Calculated properties

## AgAl3 (space group P-3m1)
PBE+D3(BJ) results
volume: 16.1 A^3/atom

## inverse perovskite Sc3InC
PET-OMat-S (machine-learned potential) results
volume: 18.9 A^3/atom

## Ti2TaAl5 (space group #123)
RPBE results
volume: 16.5 A^3/atom

## C54 TiSi2 (space group Fddd), -0.75% uniaxial strain along [010]
DFT-LDA results
volume: 13.4 A^3/atom
expt.: unstrained TiSi2 (Fddd): volume = 14.14 Å³/atom (diffraction)

## IrO2 (space group #136), pressurized to 9 GPa
PET-OMAD-S (machine-learned potential) results
volume: 10.2 A^3/atom
expt.: IrO2 (P42/mnm) at ambient pressure: volume = 10.68 Å³/atom (diffraction)

## HfTiN2 (space group P-6m2)
r2SCAN meta-GGA results
volume: 10.6 A^3/atom

## wurtzite InN (space group #186), +2.4% [11-20] uniaxial strain
PBE+SOC results
volume: 16.2 A^3/atom
expt.: unstrained InN (P63mc): volume = 15.39 Å³/atom (diffraction)

## TiMo2CN2 (space group P-6m2)
DFT (PBE) results
volume: 10.1 A^3/atom

## 3R-AgInO2, pressurized to 8 GPa
PET-OMat-S+D3(BJ) (machine-learned potential) results
volume: 14.1 A^3/atom
expt.: AgInO2 (R-3m) at ambient pressure: volume = 14.63 Å³/atom (diffraction)

## NaCl-type AgCl
DFT-LDA results
volume: 19.2 A^3/atom
expt.: volume = 21.33 Å³/atom (diffraction)

## zinc-blende AlSb, pressurized to 2 GPa
DFT (PBE) results
volume: 29.0 A^3/atom
expt.: AlSb (F-43m) at ambient pressure: volume = 28.86 Å³/atom (diffraction)

## Cu3Au-type TiZn3
DFT (PBE) results
volume: 15.1 A^3/atom
expt.: volume = 15.20 Å³/atom (diffraction)

## In3P2As (space group #156)
GFN1-xTB (tight binding) results
volume: 27.0 A^3/atom

## calcite-type MgCO3
DFT-LDA results
volume: 8.9 A^3/atom
expt.: volume = 9.29 Å³/atom (diffraction)

## NiAs-type VP
PET-MAD-S 1.6 (machine-learned potential) results
volume: 13.3 A^3/atom
expt.: volume = 13.62 Å³/atom (diffraction)

## 3R-CaSi2 (space group R-3m)
r2SCAN meta-GGA results
volume: 22.4 A^3/atom
expt.: CaSi2 (P-3m1): volume = 22.25 Å³/atom (diffraction)

## wurtzite MgSe, pressurized to 4.5 GPa
DFT (PBEsol) results
volume: 24.1 A^3/atom

## Cd2HgS3 (space group #44)
DFT (PBEsol) results
volume: 25.0 A^3/atom

## MgZnO2 (space group P-6m2), -1% uniaxial strain along [1-100]
DFT (PBEsol) results
volume: 11.1 A^3/atom

## ordered In0.5Ga0.5N (space group #160), +2.4% [0001] uniaxial strain
GFN1-xTB (tight binding) results
volume: 15.1 A^3/atom

## Ti2AlB (space group #194)
BLYP results
volume: 15.8 A^3/atom

## c-Si
DFT (PBEsol) results
volume: 20.0 A^3/atom
expt.: volume = 20.02 Å³/atom (298 K, diffraction)

## MoSb (space group P-6m2)
WC results
volume: 19.4 A^3/atom

## TaMo2 (space group #139)
DFT (PBE) results
volume: 16.5 A^3/atom

## NaCl-type LiI, -0.75% biaxial strain parallel to (001)
PBE+D3 results
volume: 26.2 A^3/atom
expt.: unstrained LiI (Fm-3m): volume = 27.00 Å³/atom (diffraction)

## NaAsCO (space group #160)
r2SCAN meta-GGA results
volume: 29.5 A^3/atom

## B1 CaO
DFT (PBEsol) results
volume: 13.6 A^3/atom
expt.: volume = 13.97 Å³/atom (293 K, diffraction)

## cubic InP (space group #216), +1.5% biaxial strain parallel to (111)
PET-OMAD-S (machine-learned potential) results
volume: 26.0 A^3/atom
expt.: unstrained InP (F-43m): volume = 25.27 Å³/atom (diffraction)

## Mo3Ag (space group #221)
EAM (force field) results
volume: 17.5 A^3/atom

## Mo (space group Im-3m), at 10 GPa
r2SCAN meta-GGA results
volume: 15.1 A^3/atom
expt.: Mo (Im-3m) at ambient pressure: volume = 15.58 Å³/atom (diffraction)

## rock-salt PbSe (space group #225)
PET-MAD-S 1.6 (machine-learned potential) results
volume: 29.6 A^3/atom
expt.: volume = 28.67 Å³/atom (298 K, diffraction)

## NaSnSi (space group P4/nmm)
r2SCAN meta-GGA results
volume: 26.5 A^3/atom